| Compound | Space group | System | Functional | Remark | Mean atomic volume [Å³/atom] | measured |
|---|---|---|---|---|---|---|
| Zr2YSe4 | P2/m | - | GFN1-xTB (tight binding) | doubtful: it relaxed to a cell whose proportions differ from the given one's by over 8% | 26 | - |
| M-type LuTaO4 | C2/c | - | DFT-PBEsol | - | 12 | LuTaO4 (P2/c): volume = 11.92 Å³/atom (diffraction) |
| Ba2Ag2ZnO2Te2 | I4/mmm | - | SevenNet-0+D3(BJ) (machine-learned potential) | - | 22 | - |
| rhombohedral CoNi7 | #166 | - | SevenNet-0 (machine-learned potential) | - | 11 | - |
| Ti4Mo3 | Cm | - | DFT-r2SCAN | - | 16 | - |
| tetragonal Ni4Co4Fe | #139 | - | PET-OMat-S (machine-learned potential) | - | 11 | - |
| ScPd6Ge2 | P-62m | - | r2SCAN-L | - | 16 | - |
| triclinic SnTiMg4O8 | #2 | (001)-plane biaxial strain: -0.5% | PET-OMat-S (machine-learned potential) | - | 12 | - |
| orthorhombic AlHf3P | #63 | - | DFT-r2SCAN | - | 20 | - |
| orthorhombic ordered Cd0.2Hg0.8Se0.2Te0.8 | #44 | - | Stillinger-Weber (force field) | - | 33 | - |
| monoclinic ScNa2AsSe2S2 | #10 | - | optPBE-vdW | - | 22 | - |
| rhombohedral CdZrF6 (cadmium hexafluorozirconate) | #148 | - | DFT-r2SCAN | - | 17 | - |